Computed values

Calculations on an As substitutional on C (site 1 of 3) in SnSi5C3Ge3 (Pmm2) (1 in 12) with r2SCAN+SOC (remark: doubtful: it includes the strain energy of another functional's geometry) yield a substitution energy E_sub of -0.4 eV.
With PBEsol+DMFT, we obtain for a Li substitutional on Cu (site 2 of 5) in NiAg2Cu5 (R3m) (20% Li) a largest local d moment surviving at long times in the paramagnet of 0.302 μ_B and a largest unscreened (instantaneous) d-shell local moment of 0.999 μ_B.
Calculations on a (010) slab of HgZn2Te3 (Cc) (19.8 Å film) with HSE yield a calculated bandgap of 1.7 eV.
Calculations on a (11-20) slab of ordered CdS0.4Se0.6 (R3m) (6.3 Å film) with r²SCAN yield an E_vac − E_CBM of 4.0 eV.
Calculations on a N substitutional on O (next to 2 La, 1 Lu and 1 Y) in La3Y2LuO9 (P3m1) (3.7% N) with HSE yield a cell parameter a of 6.113 Å, a c lattice constant of 9.448 Å, an average nearest-neighbor distance at the 4-coordinate dopant site of 2.421 Å and a change in average atomic volume of 0.555 %.
With LAK, we obtain for N substituting for O in KRhO2 (R-3m) (12.5% N) (remark: doubtful) a calculated width of the largest electronic gap close to EF of 0.778 eV.
Calculations on N substituting for Se (site 4 of 8) in WTiMo2Se8 (Cm) (1 in 16) with GFN1-xTB (tight binding) (remark: doubtful: this method may have relaxed the cell to another structure than the given one) yield a density of states within about 0.4 eV of the Fermi energy of 0.491 states/eV per atom.
Calculations on a (010) slab of MnAlSi (Pnma) (7.6 Å film) with DFT-LDA (remark: doubtful: it includes the strain energy of another functional's geometry) yield a γ_surf of 2.8 J/m2.
With r²SCAN, we obtain for a (110) slab of TiRuRhAl (F-43m) (6.4 Å film) a workfunction of 4.5 eV.
Calculations on the (100) surface of Hf2NiSi2 (P4/mbm) (12.3 Å film) with mBEEF yield a workfunction of 3.8 eV.
Calculations on an Au substitutional on Ag in LuAgSn (P-62m) (16.7% Au) with r2SCAN+SOC yield a density of states within about 0.4 eV of the Fermi energy of 0.159 states/eV per atom.
Calculations on a Zn substitutional on In (next to 2 In and 10 Sr) in Sr7In3O2 (P2/m) (1 in 6) with HSE yield a density of states within about 0.4 eV of the Fermi energy of 0.392 states/eV per atom.
Calculations on NiAg2Al5 (R3m) with HISS yield a density of states within about 0.4 eV of the Fermi energy of 0.284 states/eV per atom.
Calculations on InAs (P42/mnm) with DFT-LDA yield an atomic volume of 29 Å³/atom. Experiment gives InAs (F-43m) a volume of 27.79 Å³/atom (diffraction).
Calculations on an In substitutional on Mn in MnAl (Pm-3m) (1 in 16) with HISS yield a density of states within about 0.4 eV of the Fermi energy of 0.312 states/eV per atom, a near-EF spin polarization of -36.04 % and a maximum local spin moment of 4.211 μ_B.
Calculations on a (100) slab of SrRuSi3 (I4mm) (4.2 Å film) with r2SCAN+SOC yield a density of states within about 0.2 eV of the Fermi energy of 0.631 states/eV per atom.